Simulation summary

When TaSiAs in No. 129 is calculated with PET-OMAD-S (machine-learned potential), the average volume per atom is 15.8 Å3/atom. Experiment gives it a volume of 16.03 Å³/atom (diffraction). We ran DFT-PBEsol on AlSb in F-43m (at 4.5 GPa) and found that its average volume per atom is 27.1 Å3/atom. In the lab, AlSb (F-43m) at ambient pressure shows a volume of 28.86 Å³/atom (diffraction). When Hg2ZnTe3 in Imm2 is calculated with DFT-PBE, the length of lattice vector a is 4.591 angstrom, the unit-cell edge length b is 13.77 angstrom, the c-axis lattice parameter is 6.509 angstrom, the crystal density is 6.855 g/cm3 and the mean nearest-neighbor separation is 2.749 angstrom. When titanium dioxide in No. 154 is calculated with SevenNet-l3i5 (machine-learned potential), the average volume per atom is 20.2 Å3/atom. Experimentally, TiO2 (P42/mnm) has a volume of 10.41 Å³/atom (diffraction). When silver antimony sulfide in No. 166 is calculated with DFT-PBE, the average volume per atom is 21.5 Å3/atom. In the lab, AgSbS2 (C2/c) shows a volume of 23.17 Å³/atom (diffraction). We ran DFT (LDA) on TiTa2NbO8 in No. 71 (at 6 GPa) and found that its DOS within ~0.4 eV of EF is 0.509 states/eV per atom. We ran DFT-PBE on SrAl4 in No. 139 and found that its crystal density is 2.897 g/cm3, its mean nearest-neighbor separation is 2.807 angstrom, its length of lattice vector a is 4.464 angstrom, its c-axis lattice parameter is 11.25 angstrom and its average Sr-site bond length (16 nearest neighbors) is 3.504 angstrom. Experimentally, it has a density of 2.948 g/cm³ (X-ray density) and a = 4.459 Å. We ran PBE+U on Gd4Ni2Sn5 in No. 12 and found that its length of lattice vector a is 14.13 angstrom, its unit-cell edge length b is 4.469 angstrom, its c-axis lattice parameter is 10.81 angstrom and its cell angle beta (conventional cell) is 129.0 °. We ran PBE+D3 on Cd3Sn5O8 in No. 99 (remark: doubtful: it includes the strain energy of another functional's geometry) and found that its ΔHf is -1.06 eV atom⁻¹. We ran DFT-PBEsol on KCdSb in No. 129 (+1.5% uniaxial strain along [110]) and found that its theoretical energy gap is 0.00 eV. When CuAu-I ordered In0.5Ga0.5As (+1.5% uniaxial strain along [110]) is calculated with PBE+D3(BJ), the average volume per atom is 26.1 Å3/atom. We ran DFT (LDA) on ZrTa in No. 123 and found that its DOS within ~0.2 eV of EF is 1.476 states/eV per atom and its average electron speed at the Fermi level is 4.306 10⁵ m/s. When ordered Ge0.25Si0.75 in No. 166 is calculated with GFN1-xTB (tight binding), the lowest zone-centre optic mode frequency (negative when imaginary) is 85.96 cm⁻¹. We ran DFT-PBE on BiSbTe3 in No. 62 and found that its electron effective mass m* is 0.22 m₀. We ran DFT-PBEsol on Co6TiSiGe5 in No. 183 (-0.75% uniaxial strain along [0001]) and found that its magnetic moment is 0.01 μB per atom. We ran rev-vdW-DF2 on InNaO in No. 123 (-1% biaxial strain in the (001) plane) and found that its average volume per atom is 16.9 Å3/atom. We ran DFT-PBE on ordered AlTa0.5Nb0.5O4 in No. 8 and found that its theoretical energy gap is 3.65 eV. When lead zirconate in No. 38 is calculated with DFT (LDA) (remark: doubtful: it includes the strain energy of another functional's geometry), the ΔHf is -2.77 eV atom⁻¹. We ran HSE06@PBE on a nanosheet of gallium telluride (+1.2% biaxial strain in its plane) and found that its theoretical energy gap is 2.09 eV. We ran DFT-r2SCAN on LiCrMn3O8 in No. 2 (remark: doubtful: it includes the strain energy of another functional's geometry) and found that its ΔHf is -2.10 eV atom⁻¹. When MgZn5O6 in No. 164 is calculated with WC, the hole conductivity effective mass (directional harmonic mean) is 1.077 m₀. We ran DFT-PBE on a nanosheet of lead iodide and found that its valence band maximum below the vacuum level is 6.28 eV. We ran DFT-PBEsol on InCu7O4 in P2/m (+1% uniaxial strain along [001]) and found that its d_max from Cu to its first coordination shell is 1.867 angstrom and its average Poisson strain is -0.559 %. We ran DFT-PBE on B12PbSn in No. 123 and found that its average volume per atom is 10.7 Å3/atom. When FeCoPtNi in No. 47 is calculated with MACE-MPA-0 (machine-learned potential), the average volume per atom is 12.6 Å3/atom. When In2TaVO8 in No. 38 (+1.2% uniaxial strain along [010]) is calculated with MACE-MPA-0 (machine-learned potential), the E_strain is 0.811 meV per atom and the tension-positive uniaxial stress is 1.482 GPa. When ScBN2 in No. 123 is calculated with DFT-PBE, the average volume per atom is 9.3 Å3/atom. When GeSi2N4 in No. 160 (at 2.5 GPa) is calculated with HSE06@PBE, the theoretical energy gap is 4.00 eV. When MoVN2 in P4/mmm is calculated with DFT-PBEsol, the DOS within ~0.2 eV of EF is 0.808 states/eV per atom and the average electron speed at the Fermi level is 3.950 10⁵ m/s. When cubic boron nitride is calculated with GW (G0W0 from PBE), the theoretical minimum direct band gap is 10.95 eV. In the lab, BN (hexagonal (layered), P63/mmc) shows a smallest direct gap of 6.42 eV (film, 300 K, photocurrent excitation spectroscopy). We ran DFT-PBEsol on BaFe2P2I2 in No. 71 (+1% uniaxial strain along [100], other dimensions held) and found that its magnetic moment is 0.34 μB per atom. We ran revPBE on a nanosheet of HAlO2 (+1.2% uniaxial strain in its plane, at right angles to a shortest lattice vector) and found that its valence band maximum below the vacuum level is 5.85 eV.